Calculated properties

HgNa2S3SeSi (No. 8)
functional: PBEsol+D3
volume: 22 Å3/atom

F4H2KRb (No. 97)
functional: DFT-HSE06
volume: 15 Å3/atom

AlCuNiTi (No. 216)
functional: rMS-RPBEl
volume: 13 Å3/atom

AuScS2 (R-3m)
functional: DFT-HSE06
volume: 23 Å3/atom

TiIr2In (I4/mmm)
functional: BLYP
volume: 17 Å3/atom

CoCuAl2 (Imm2)
functional: DFT-r2SCAN
volume: 12 Å3/atom

Cl5CoFSn (No. 1), pressurized to 1 GPa
functional: PET-OMat-S (machine-learned potential)
volume: 22 Å3/atom

NbO6SnTa (No. 8), -0.5% isotropic strain within the (001) plane
functional: DFT-HSE06
volume: 15 Å3/atom

Si6Ti2W (No. 21)
functional: PET-OMAD-S (machine-learned potential)
volume: 14 Å3/atom

AlBeGaSeTe3 (No. 1)
functional: B3LYP+SOC
volume: 29 Å3/atom

Br6Na2Pt (No. 148)
functional: rVV10
volume: 28 Å3/atom

FHfN (No. 166)
functional: PET-MAD-S 1.6 (machine-learned potential)
volume: 12 Å3/atom

Co4Ni5PtCu2 (I4/mmm)
functional: PET-OMat-S (machine-learned potential)
volume: 11 Å3/atom

K2LiAs (R3m)
functional: HSEsol
volume: 29 Å3/atom

Ni2O4Pb (No. 227)
functional: DFT-r2SCAN
volume: 12 Å3/atom

TaMo3CN (Imm2)
functional: DFT-PBEsol
volume: 12 Å3/atom

O8Si3Ti (No. 10)
functional: PET-OMat-S (machine-learned potential)
volume: 9 Å3/atom

ZnGa2S2Te2 (C2)
functional: DFT-r2SCAN
volume: 26 Å3/atom

Ag2BiAsO6 (C2), +1.2% uniaxial strain along [100]
functional: DFT-HSE06
volume: 14 Å3/atom

O4Pb3Sr (No. 221)
functional: DFT-r2SCAN
volume: 18 Å3/atom

1T-PdSe2, pressurized to 10 GPa
functional: r²SCAN-L
volume: 18 Å3/atom
expt.: PdSe2 (Pbca) at ambient pressure: volume = 21.20 Å³/atom (diffraction)

V2N (Pnnm)
functional: DFT-r2SCAN
volume: 10 Å3/atom

Cu3SbTe4 (C2/m)
functional: DFT-r2SCAN
volume: 24 Å3/atom

MoPt8 (I4/mmm)
functional: EAM (force field)
volume: 15 Å3/atom

TiV4W (No. 216)
functional: HSEsol
volume: 14 Å3/atom

GeMg6O8 (No. 225), -3% isotropic strain within the (001) plane
functional: rigid-ion Morse (force field)
volume: 10 Å3/atom

tetragonal zircon BiO4V, +2.25% isotropic strain within the (001) plane
functional: DFT (LDA)
volume: 14 Å3/atom
expt.: unstrained BiO4V (I41/amd): volume = 14.63 Å³/atom (diffraction)

MgS2 (No. 205)
functional: DFT-r2SCAN
volume: 19 Å3/atom

Ta7Pt (I4/mmm), -1% uniaxial strain along [100]
functional: DFT-r2SCAN
volume: 17 Å3/atom

ScTaY (No. 107)
functional: MS-PBEl
volume: 24 Å3/atom

AlLa3O (No. 221)
functional: AM05
volume: 25 Å3/atom

HfMoS3Te (No. 156), pressurized to 4 GPa
functional: rVV10
volume: 20 Å3/atom